tungsten (W) | LDA | elastic constant C44 154.2 GPa; vs measured: C44 = 160.7 GPa (single crystal, 300 K, adiabatic)
Cs$_{3}$TiF$_{7}$ [P4/mbm] | PET-MAD-S 1.6 (machine-learned potential) | volume 20 Å³ per atom; vs measured: volume = 20.60 Å³/atom (diffraction)
In$_{2}$ScAlO$_{6}$ [P4/mmm], in the unit cell of Bi$_{2}$ScAlO$_{6}$ | PBEsol | calculated band gap 0.0 eV
ScHfCo$_{2}$ [Fm-3m] | LDA (VWN) | magnetic moment 0.0 μB per atom
VNbO$_{4}$ [I4$_{1}$md], non-spin-polarized | RPBE | density of states within about 0.4 eV of the Fermi level 0.666 states/eV per atom
scandium aluminate (ScAlO$_{3}$) [R3c], +3% equibiaxial strain in (0001), other strain components zero | SevenNet-0 (machine-learned potential) (remark: without LO-TO splitting) | highest zone-center phonon 637 cm⁻¹
GaBNAs [P-6m2], +1% uniaxial strain along [11-20] | PET-OMAD-S+D3(BJ) (machine-learned potential) (remark: without LO-TO splitting) | highest zone-center phonon 905 cm⁻¹
IrMoO$_{5}$ [Amm2], +4.5% equibiaxial strain in (001), other strain components zero | PBE | density of states within about 0.2 eV of the Fermi level 0.371 states/eV per atom | mean in-plane stress, positive in tension 18.80 GPa
Mn$_{2}$OS [P2$_{1}$/m], -2.4% biaxial strain parallel to (100) | PBEsol | volume 13 Å³ per atom
PdNi [R-3m], CuPt-type before relaxation | PBE | density 10.28 g/cm³ | mean distance to the nearest neighbour 2.629 Å | lattice constant a 2.697 Å | lattice constant c 12.71 Å | shortest distance from Pd to another atom 2.629 Å
Si$_{2}$CSn [R3m], under an applied pressure of 4 GPa | r2SCAN | density of states within about 0.2 eV of the Fermi level 0.242 states/eV per atom | mean Fermi velocity 10.64 10⁵ m/s
Ru$_{4}$Ge$_{3}$C [R3], uniaxial strain ε = +1% along [0001] | PET-OMat-S (machine-learned potential) | lowest optical phonon at the zone centre (negative if imaginary) 117.2 cm⁻¹
Bi$_{2}$SeTe$_{2}$, ultrathin sheet | PET-OMat-S (machine-learned potential) | lowest optical phonon at the zone centre (negative if imaginary) 35.91 cm⁻¹
Co$_{2}$ZnSn [P4/mmm], ↑↓↑↓ spin stacking of (100) planes | PBEsol | density 9.658 g/cm³ | mean distance to the nearest neighbour 2.550 Å
LaBi$_{2}$FeO$_{6}$ [R3] | r2SCAN (remark: doubtful: it includes the strain energy of another functional's geometry) | formation energy -1.9 eV per atom
cubic germanium monoselenide, +3% equibiaxial strain in (001), other strain components zero | MACE-MPA-0 (machine-learned potential) | energy relative to the unstrained cell 20.12 meV/atom | mean in-plane stress, positive in tension 4.353 GPa
Li$_{4}$InVO$_{6}$ [Cm], +1% equibiaxial strain in (001), other strain components zero | GW (G0W0@PBE) | calculated band gap 5.2 eV
Fe$_{2}$IrNi$_{2}$ [R-3m] | MACE-MPA-0 (machine-learned potential) (remark: not the ground state) | bulk modulus 183 GPa
ordered In$_{1.5}$Ga$_{0.5}$S$_{3}$ [R3], +3% equibiaxial strain in (0001), other strain components zero | r2SCAN | calculated smallest direct gap 0.687 eV
SiO2 [Cc], at 4 GPa | MACE-MPA-0 (machine-learned potential) | volume 14 Å³ per atom; vs measured: SiO2 (Cc) at ambient pressure: volume = 14.74 Å³/atom (diffraction)
tin(IV) sulfide (SnS$_{2}$), ultrathin sheet | PW91 | ionization energy 6.9 eV
HfSi$_{3}$C$_{4}$ [P3m1], under an applied pressure of 6 GPa | PBE | lattice constant a 3.177 Å | lattice constant c 10.56 Å | density 5.592 g/cm³ | mean distance to the nearest neighbour 1.911 Å | shortest distance from C to its first shell of neighbours 1.845 Å | longest distance from C to its first shell of neighbours 2.060 Å
Ti$_{2}$NbN$_{3}$ [I4/mmm], +1.5% biaxial strain parallel to (001) | PET-OMat-S (machine-learned potential) | volume 10 Å³ per atom
ZnSnO$_{2}$ [P4mm] | PBEsol0 | calculated band gap 2.9 eV